compound & symmetry & functional & V/N [Å^3/atom] & observed \\
\hline
CsCl-type CdTe & - & r²SCAN & 27 & CdTe (F-43m): volume = 34.01 Å³/atom (diffraction) \\
BaCaLaSrTe$_4$ & P2/m, No. 10 & DFT-LDA & 34 & - \\